First-principles data

We ran r²SCAN+D4 on SiH4O in Cc and found that its calculated band gap is 5.81 eV.

We ran hybrid DFT (HSE06) on cotunnite-type ZrO2 and found that its calculated band gap is 4.41 eV. In the lab, ZrO2 (phase not stated) shows a band gap of 5.8 eV.

We ran hybrid DFT (HSE06) on TaTe2Br6 in P-1 and found that its calculated band gap is 1.31 eV.

When Cs2SnI2Cl4 in I4/mmm is calculated with hybrid DFT (HSE06), the calculated band gap is 2.18 eV.

We ran DFT (r2SCAN) on Ag3TeO3 in R-3 and found that its calculated band gap is 2.46 eV.

We ran hybrid DFT (HSE06) on KHBPO5 in Cc and found that its calculated band gap is 7.46 eV.

When Sn2PtCdO6 in Cmmm is calculated with hybrid DFT (HSE06), the calculated band gap is 0.22 eV.

We ran DFT (PBE) on full-Heusler GaMnCo2 and found that its calculated band gap is 0.00 eV. When it is measured, the band gap is 0 eV (a metal, no gap).

When PdHf2 in I4/mcm is calculated with DFT (PBE), the calculated band gap is 0.00 eV.

When TlBi2InTe4 in R-3m is calculated with hybrid DFT (HSE06), the calculated band gap is 0.19 eV.

We ran HSEsol on Li4GeSe4 in I222 and found that its calculated band gap is 3.03 eV.

When NbBiBa2O6 in Fm-3m is calculated with hybrid DFT (HSE06), the calculated band gap is 3.24 eV. As measured, NbBiBa2O6 (double perovskite, R-3) has a band gap of 2.8 eV (film, 300 K, UV-vis-NIR absorption).

We ran hybrid DFT (HSE06) on ZnLiBO3 in P-6 and found that its calculated band gap is 5.04 eV.

We ran hybrid DFT (HSE06) on GaLi3Br4 in Pm-3m and found that its calculated band gap is 1.07 eV.

When Bi2Si2O7 in C2/m is calculated with hybrid DFT (HSE06), the calculated band gap is 3.48 eV.

We ran r²SCAN0 on Cs2LiAl3F12 in R-3m and found that its calculated band gap is 11.10 eV.